DFT results

RbNaMnH₆ in F4̄3m, cubic; MACE-MPA-0 (machine-learned potential); mean atomic volume 14.6 Å³/atom
Ca₈Zn₆CdSn in Cmmm, orthorhombic; PET-OMat-S (machine-learned potential); mean atomic volume 26.0 Å³/atom
Sr₂MgCl₆ in C2/m, monoclinic; PET-MAD-S 1.6+D3(BJ) (machine-learned potential); mean atomic volume 24.9 Å³/atom
Sr2Cu2MgO2Se2 in I4/mmm; GAM; mean atomic volume 18.1 Å³/atom
Fe2Pt3Ni2 in Cm, -1% biaxial strain in the (010) plane; PET-OMat-S (machine-learned potential); mean atomic volume 13.0 Å³/atom
CaSeO4 in I41/a; SCAN; mean atomic volume 12.3 Å³/atom
CoPtPdNi₅ in P4/mmm, tetragonal, +1% uniaxial strain parallel to [110]; EAM (force field); mean atomic volume 11.9 Å³/atom
SnSi₂ in Pmna, orthorhombic; PET-OMat-S (machine-learned potential); mean atomic volume 24.5 Å³/atom
AlGeSb in P3̄m1, trigonal; vdW-DF2; mean atomic volume 30.9 Å³/atom
C10Br8N2 in P21/c, at 2 GPa; MACE-MPA-0+D3(BJ) (machine-learned potential); mean atomic volume 19.5 Å³/atom
GaAlBAs₂P in P1, triclinic, 56% unlike-species pairs, P1 ordering; DFT-PBEsol (remark: doubtful: it relaxed to a cell whose proportions differ from the given one's by over 8%); mean atomic volume 18.6 Å³/atom
W in Fd3̄m, cubic; GFN1-xTB (tight binding); mean atomic volume 18.4 Å³/atom [experimental value: W (Im-3m): volume 15.85 Å³/atom (diffraction)]
HfRh₄In₂Si in P4/mmm, tetragonal, (001) in-plane biaxial strain of -1%; HSEsol; mean atomic volume 15.0 Å³/atom
SnVF₅ in Immm, orthorhombic, in the ferromagnetic phase; DFT-PBEsol; mean atomic volume 16.0 Å³/atom
VNi₂Ga in P2₁/m, monoclinic; SevenNet-l3i5 (machine-learned potential); mean atomic volume 12.2 Å³/atom [experimental value: VNi2Ga (Fm-3m): volume 12.23 Å³/atom (diffraction)]
Mn₂Co₃Pt₄Ni₃ in P2/m, monoclinic, (001) in-plane biaxial strain of +4.5%; DFT-PBEsol; mean atomic volume 12.7 Å³/atom